Calculated properties

According to RPA@r²SCAN, Ta2InC (R3m) has a formation energy per atom of -0.5 eV per atom. According to GGA-PBEsol, Ca2PCl (R-3m) has an elastic Debye temperature θD of 350.9 K. At the HSE06+D3(BJ) level, In4TeSe2S (Cm) shows a computed electronic band gap of 1.1 eV. At the PET-OMat-S (machine-learned potential) level, ZnTe (F-43m) (remark: without LO-TO splitting) shows a highest optical phonon frequency at Γ of 166 1/cm. Experimentally, ZnTe (F-43m) has a highest zone-centre phonon of 177 cm⁻¹ (zinc blende, single crystal, 300 K, off-resonance Raman). At the r²SCAN level, Al2CuAgS4 (I-42m) shows a hole effective mass (harmonic mean over directions) of 0.712 mₑ. According to GGA-PBEsol, La2BaO4 (Cmcm) (remark: without LO-TO splitting) has a highest optical phonon frequency at Γ of 509 1/cm. According to GGA-PBEsol, PbLiNO (R3m) has a bulk modulus of 69 GPa. At the PBEsol on HSE06 bands + SOC level, Ga2SeS (R3m) (biaxially strained by +2% in the (0001) plane) shows a direction-averaged μe at 300 K of 592.6 cm2/V·s, an electron mobility (strain-plane average, 300 K) of 590.6 cm2/V·s, a μe at 300 K (⊥ strained plane) of 596.5 cm2/V·s, a μh (300 K, directional average) of 90.64 cm2/V·s, an average μh in the strain plane at 300 K of 34.35 cm2/V·s and a μp normal to the strained plane at 300 K of 203.2 cm2/V·s. In the lab, Ga2SeS (alloy, P63/mmc) shows an electron mobility of 80 cm²/(V s) (1.5e+12 carriers per cm³, 295 K, Hall mobility, Hall effect).